triclinic Ba$_{4}$SrPbCa$_{2}$Se$_{6}$S$_{2}$ in P1, #1 was studied in HSE06 hybrid DFT, where its volume equals 31.4 Å³/atom. Mg2Y3ScPd6 in I4mm was studied in DFT (PBEsol), where its volume equals 18.6 Å³/atom. CuNbO3 in P-1 was studied in r2SCAN meta-GGA, where its volume equals 12.5 Å³/atom. In experiments on CuNbO3 (C2/m), the volume is 13.54 Å³/atom (diffraction). monoclinic Be$_{2}$Zn$_{4}$TeSe$_{5}$ in Cm, #8 was studied in HSE06 hybrid DFT, where its volume equals 22.1 Å³/atom. Within PET-OMat-S (machine-learned potential), RbKNaSb in F-43m is found to have a volume of 35.8 Å³/atom. Within DFT (PBEsol), hexagonal CoSn in P6$_{3}$/mmc, #194 is found to have a volume of 16.5 Å³/atom. rhombohedral Ca$_{4}$Pd$_{3}$AuAl$_{4}$Ge$_{4}$ in R3m, #160 was studied in PET-MAD-S 1.6 (machine-learned potential), where its volume equals 21.0 Å³/atom. BiInS3 in Pnma was studied in PET-MAD-S 1.6 (machine-learned potential), where its volume equals 24.6 Å³/atom. Within SevenNet-l3i5 (machine-learned potential), cubic Hf$_{4}$Zr$_{4}$Ir$_{4}$Co$_{3}$Ni in P-43m, #215 (remark: not the ground state) is found to have a volume of 17.2 Å³/atom. triclinic Sb$_{4}$In$_{2}$SeS$_{7}$Cl$_{2}$ in P1, #1 was studied in DFT (PBEsol), where its volume equals 22.2 Å³/atom. hexagonal WP in P-6m2, #187 was studied in DFT (PBEsol), where its volume equals 14.3 Å³/atom. As measured, WP (Pnma) has a volume of 14.39 Å³/atom (diffraction). monoclinic Sr$_{2}$Pb$_{4}$TeSe$_{5}$ in C2, #5 was studied in HSE06 hybrid DFT, where its volume equals 30.9 Å³/atom. orthorhombic Ta$_{2}$TiCr$_{3}$P$_{3}$ in Amm2, #38 was studied in r2SCAN meta-GGA, where its volume equals 13.0 Å³/atom. tetragonal Hf$_{2}$Zn$_{2}$Ga in P4/mbm, #127 was studied in DFT (PBEsol), where its volume equals 17.1 Å³/atom. Within MACE-MPA-0 (machine-learned potential), Pb4SnSSe4 in C2/m is found to have a volume of 29.1 Å³/atom. hexagonal Pd$_{3}$Ag in P6$_{3}$/mmc, #194 was studied in SOGGA, where its volume equals 14.9 Å³/atom. Within PET-OMat-S (machine-learned potential), tetragonal Nb$_{2}$Si in I4/mcm, #140 is found to have a volume of 16.6 Å³/atom. Within r2SCAN meta-GGA, tetragonal HfMoSi$_{4}$ in P4/mmm, #123 is found to have a volume of 14.6 Å³/atom. monoclinic Ni$_{6}$Ag$_{2}$SnPb$_{11}$ in Pm, #6 was studied in HISS, where its volume equals 21.9 Å³/atom. Within optB88-vdW, monoclinic Cu$_{2}$Ag$_{2}$TiTe$_{4}$ in C2, #5 is found to have a volume of 26.8 Å³/atom. Within DFT (PBEsol), tetragonal Ba$_{2}$SrMnS$_{5}$O in I4mm, #107 is found to have a volume of 23.0 Å³/atom. monoclinic PbCd$_{3}$Se$_{2}$S$_{2}$ in Cm, #8 was studied in r2SCAN meta-GGA, where its volume equals 28.0 Å³/atom. tetragonal SrCaZr$_{2}$O$_{6}$ in I-42m, #121 was studied in rigid-ion Morse (force field), where its volume equals 13.7 Å³/atom. cubic LuAlO$_{3}$ in Pm-3m, #221 was studied in MACE-MPA-0 (machine-learned potential), where its volume equals 9.8 Å³/atom. Within PET-MAD-S 1.6 (machine-learned potential), hexagonal Y$_{3}$CuAl$_{5}$ in P-62m, #189 is found to have a volume of 20.3 Å³/atom. tetragonal W$_{2}$Rh$_{3}$Zn in P4/mmm, #123 was studied in DFT (PBEsol), where its volume equals 14.0 Å³/atom. Ir5Pt in P4/mmm was studied in DFT (PBEsol), where its volume equals 14.2 Å³/atom. tetragonal Y$_{2}$TaBiO$_{8}$ in I-4m2, #119 was studied in DFT (PBEsol), where its volume equals 15.0 Å³/atom. Within r2SCAN+rVV10, tetragonal Fe$_{3}$Co$_{2}$Pd in P4/mmm, #123 is found to have a volume of 12.1 Å³/atom. Mg3CuAl3Ge2 in P-62m was studied in HSE06 hybrid DFT, where its volume equals 17.5 Å³/atom. Within PET-OMat-S (machine-learned potential), orthorhombic FeCo$_{10}$Ni in Pmm2, #25 is found to have a volume of 10.8 Å³/atom. cubic Cs$_{2}$MnBr$_{6}$ in Fm-3m, #225 was studied in HSE06 hybrid DFT, where its volume equals 36.2 Å³/atom.